r²SCAN+U predicts that tetragonal Mn3 O4 (I41/amd) has a bulk modulus of 142 GPa. In experiments on it, the bulk modulus is 137.4 GPa. AM05 predicts that orthorhombic Cs2 Ge3 Se8 Zn1 (P212121) (remark: it relaxed far from the starting structure) has a length of lattice vector a of 7.613 Å, a b of 13.783 Å and a unit-cell parameter c of 17.772 Å. Experiment gives Cs2 Ge3 Se8 Zn1 (P212121) a = 7.576, b = 12.619, c = 17.654 Å (293 K, diffraction, on the paper's own axes). vdW-DF-cx gives GdFeO3-type YTiO3 a cell volume per atom of 11.3 A^3/atom. Measurements on it find a volume of 11.47 Å³/atom (127 K, diffraction). rVV10 gives monoclinic Co1 P1 S3 (C2/m) a length of lattice vector a of 5.831 Å, a b of 10.096 Å, a unit-cell parameter c of 6.466 Å and a β angle of 107.83 degrees. When it is measured, a = 5.844, b = 10.127, c = 6.562 Å (monoclinic C2/m, diffraction, on the paper's own axes). HSE06+D3 gives AlB2-type ScB2 (P6/mmm) a length of lattice vector a of 3.103 Å and a unit-cell parameter c of 3.466 Å. Experiment gives it a = 3.146, c = 3.518 Å (hexagonal). LDA predicts that orthorhombic EuF3 has an E_f of -3.95 eV per atom. When EuF3 (Pnma) is measured, the formation enthalpy is -1584.1 kJ/mol, or -4.1045 eV/atom (orthorhombic, 298.15 K). HSE06, changed by as much as spin-orbit coupling changes the semilocal one gives orthorhombic SnS (Pnma) (r2SCAN+rVV10 optimized structure) a calculated band gap of 1.16 eV. Experiment gives it a band gap of 1.1 eV. rev-vdW-DF2 predicts that orthorhombic B6 Na3 O13 V1 (P212121) has a length of lattice vector a of 7.674 Å, a b of 10.236 Å and a unit-cell parameter c of 12.499 Å. Experimentally, it has a = 7.736, b = 10.188, c = 12.57 Å (273 K, diffraction, on the paper's own axes). r²SCAN gives orthorhombic P1 Re2 (Pnma) an atomization energy per atom of 6.46 eV per atom. HSEsol gives orthorhombic Cs1 Er1 Se3 Zn1 (Cmcm) (remark: 4f levels left out) a calculated band gap of 2.97 eV. In the lab, it shows an optical gap of 2.56 eV (for the face normal to the 10.9 Å axis, at an unstated temperature, by optical absorption, on a single crystal). r²SCAN predicts that gamma-CuBr (F-43m) has an E_f of -0.34 eV per atom. In the lab, it shows a formation enthalpy of -104.6 kJ/mol (sphalerite). PBEsol predicts that monoclinic Cl4 Zr1 (P2/c) has a length of lattice vector a of 6.617 Å, a b of 7.773 Å, a unit-cell parameter c of 6.213 Å and a β angle of 107.21 degrees. In experiments on it, a = 6.361, b = 7.407, c = 6.256 Å (X-ray diffraction, on the paper's own axes). r²SCAN+D3 predicts that orthorhombic KClO4 has an ε∞ of 2.23. r²SCAN+U predicts that Cu2O(SO4) (C2/m) has an E_f of -1.19 eV per atom. When it is measured, the formation enthalpy is -223.8 kcal/mol (single crystal, 298 K). MS2 gives hexagonal P4O10 (R3c) (remark: it relaxed far from the starting structure) an E_f of -1.98 eV per atom. Experiment gives P4O10 (R3c) a formation enthalpy of -713.2 kcal/mol, or -2.209 eV/atom (hexagonal (H form), 298 K). r²SCAN predicts that orthorhombic Cr3C2 has a spin moment per Cr atom of 1.64 μB and a spin moment per C atom of 0.08 μB.